spinel Rh$_2$MgO$_4$ by PBE -> computed band gap 1.08 eV
MoWSe$_4$ in C2/m, No. 12 by optB88-vdW -> harmonic mean of the directional hole effective masses 0.862 m_e
RhPt2Ni in P3m1 by PET-OMat-S (machine-learned potential) -> elastic tensor component C$_{44}$ 23.59 GPa, Poisson's ratio (Hill) 0.389, longitudinal sound velocity v$_l$ (polycrystalline) 4.272 km s⁻¹, isotropic aggregate V$_S$ 1.819 km s⁻¹, θ$_D$^el 252.1 K
alpha-quartz silicon(IV) oxide in P3$_2$21, No. 154, ε_[1$\bar{1}$00] = +3%, uniaxial by Tersoff (force field) -> average volume per atom 13.9 Å³/atom [observed: unstrained SiO2 (P3221): volume 12.54 Å³/atom (diffraction)]